We ran DFT (r2SCAN) on BaPdN (space group P4₂/mmc, no. 131) and found that its density is 6.789 g/cm³, its mean distance to the nearest neighbour is 2.252 Å, its lattice constant a is 3.916 Å, its lattice constant c is 8.220 Å and its mean distance from the Pd site to its 2 nearest neighbours is 1.958 Å.
When LaAgO₃ (space group Ama2, no. 40) is calculated with hybrid DFT (HSE06), the calculated smallest direct gap is 2.837 eV.
We ran hybrid DFT (HSE06) on Ag₃CuIn₂ (space group Pm, no. 6) and found that its volume is 18.3 Å³/atom.
When polar orthorhombic hafnium(IV) oxide (space group Pca2₁, no. 29) (biaxial ε∥ = -3%, (001) plane) is calculated with DFT (r2SCAN), the volume is 10.7 Å³/atom. As measured, unstrained HfO2 (P21/c) has a volume of 11.53 Å³/atom (diffraction).
When Ti₄Pt₄Pb₃Si (space group Pmm2, no. 25) is calculated with r2SCAN+rVV10, the calculated smallest direct gap is 0.738 eV.
When CsAlS₂ (space group C2/c, no. 15) (uniaxially strained by +1.6% along [010]) is calculated with DFT (r2SCAN), the lowest optical phonon at the zone centre (negative if imaginary) is 38.47 cm⁻¹, the mean electronic relative permittivity is 3.233 and the long-wavelength refractive index (mean over directions) is 1.798.
When Sr₂Ca₄TeSe₅ (space group C2, no. 5) is calculated with MS0 (remark: doubtful), the electron effective mass is 0.40 m_e.
When In4N3Sb (space group Pmm2) is calculated with DFT (PBEsol), the density of states within about 0.2 eV of the Fermi level is 0.173 states/eV per atom.